Calculated properties

Q: What does LDA give for thortveitite-type manganese pyrophosphate (biaxial ε_∥ = -1%, (100) plane)?
A: The mean atomic volume is 10.9 A^3/atom.
Experiment gives unstrained Mn2P2O7 (C2/m) a volume of 11.45 Å³/atom (diffraction).

Q: What does GGA-PBE give for LiScMn2O4 in P4/mmm, #123 (remark: not the ground state)?
A: The mean atomic volume is 10.6 A^3/atom.

Task: estimate the GGA-PBEsol result for Ta5MoN6 in P-6m2, #187.
Answer: mean atomic volume 10.5 A^3/atom

Q: What does HSE06 give for CsMnAs in P4/nmm, #129?
A: The magnetic moment per atom is 0.02 μB per atom.

Q: What does GGA-PBEsol give for CdZnSnO4 in Imma, #74?
A: The formation energy is -1.34 eV per atom.

Q: What does MACE-MPA-0 (machine-learned potential) give for SrPbZr2O6 in I-42m, #121 (biaxial ε_∥ = +1.5%, (001) plane) (remark: without LO-TO splitting)?
A: The ω_max(Γ) is 752 cm-1.

Task: estimate the GGA-PBEsol result for SbGaS2Te in Imm2, #44.
Answer: calculated band gap 0.00 eV

Task: estimate the HSE06 result for an ultrathin sheet of PbPS3 (strained +4% along both in-plane axes).
Answer: E_vac − E_CBM 4.28 eV

Task: estimate the PET-MAD-S 1.6 (machine-learned potential) result for InAlAsSb in Pmm2, #25.
Answer: lowest zone-center optical phonon frequency (negative if imaginary) 59.46 cm-1

Task: estimate the GGA-PBE result for CdMnTe2 in Cm, #8 ([100] axis strained by +3%, remaining dimensions unchanged).
Answer: magnetic moment per atom 0.00 μB per atom

Q: What does GLLB-SC give for Ge3Si5 in Cm, #8 (biaxial ε_∥ = +1.5%, (100) plane)?
A: The calculated band gap is 0.44 eV.

Q: What does HSE03 give for a sheet of GeSb2STe3?
A: The calculated band gap is 0.52 eV.

Task: estimate the LAK result for an ultrathin sheet of SnGePCl.
Answer: valence band maximum below the vacuum level 5.77 eV

Q: What does GGA-PBE give for TlPbI3 in Pm-3m (at 6 GPa) (remark: without LO-TO splitting)?
A: The ω_max(Γ) is 155 cm-1.

Q: What does GGA-PBEsol give for Zr4In2BO in P-3m1?
A: The lattice parameter a is 3.392 angstrom, the c-axis length is 14.58 angstrom, the density ρ is 7.104 g/cm^3, the average nearest-neighbor distance is 2.501 angstrom, the d_min(In–first shell) is 3.087 angstrom and the maximum first-shell bond length around indium is 3.392 angstrom.

Task: estimate the GGA-PBEsol result for Fe3Pt2Ni3 in Pmmm, #47 (biaxial ε_∥ = -1%, (010) plane).
Answer: average DOS within approximately ±0.2 eV of the Fermi level 0.718 states/eV per atom, spin polarisation in the vicinity of the Fermi level -39.23 %, maximum local spin moment 2.828 μ_B, total energy per atom referenced to zero strain 2.444 meV/atom and mean biaxial stress (tension positive) -3.239 GPa

Task: estimate the GGA-PBEsol result for InBAsSb in Pmm2 (at 1.5 GPa).
Answer: mean atomic volume 21.9 A^3/atom

Task: estimate the revPBE+D3(BJ) result for Bi (bismuth) in C2/m, #12.
Answer: calculated band gap 0.00 eV
Experimentally, Bi (phase not stated) has a band gap of 0.8 eV (monolayer, planar honeycomb bonded to SiC(0001), topologically nontrivial gap).

Q: What does LDA give for CoFe in Cmmm (+0.75% uniaxial strain along [001])?
A: The average DOS within approximately ±0.2 eV of the Fermi level is 0.963 states/eV per atom, the average v_F is 3.402 10⁵ m/s, the spin polarisation in the vicinity of the Fermi level is -64.18 %, the maximum local spin moment is 2.545 μ_B, the total energy per atom referenced to zero strain is 0.509 meV/atom and the applied uniaxial stress (σ > 0 for tension) is 2.093 GPa.
When unstrained CoFe (ordered CsCl type, Pm-3m) is measured, the ordered moment is 3.05 μB (for Fe, approximate).

Q: What does r²SCAN give for 4H-silicon carbide (remark: without LO-TO splitting)?
A: The ω_max(Γ) is 929 cm-1.
In the lab, SiC (3-layer polytype, F-43m) shows a highest zone-centre phonon of 795 cm⁻¹ (Raman).

Q: What does GFN1-xTB (tight binding) give for SnSi3C4 in Amm2, #38 (ε_[100] = -1.6%, uniaxial)?
A: The calculated band gap is 1.48 eV.

Q: What does PBE+D3(BJ) give for HfPtSe4 in P2/m, #10 (biaxial ε_∥ = +1.5%, (100) plane)?
A: The maximum first-shell bond length around hafnium is 2.684 angstrom and the perpendicular strain ε_⊥ along the (100) normal is -1.490 %.

Task: estimate the r²SCAN result for CuPt-ordered InGaSb2 in R3m, #160 (biaxial ε_∥ = +1.5%, (0001) plane) (remark: doubtful: the gap is so narrow that the bands may be crossed or inverted).
Answer: calculated smallest valence-to-conduction band gap at the same k-point 0.093 eV
Experimentally, unstrained Ga0.5In0.5Sb (alloy, F-43m) has a band gap of 0.34 eV.

Task: estimate the GGA-PBEsol result for ZrTaN2 in P-3m1, #164.
Answer: average DOS within approximately ±0.2 eV of the Fermi level 0.420 states/eV per atom, average v_F 4.990 10⁵ m/s, G_H 196.1 GPa, Hill Young's modulus E_H 479.9 GPa, elastic stiffness constant C11 517.4 GPa and elastic stiffness constant C12 144.8 GPa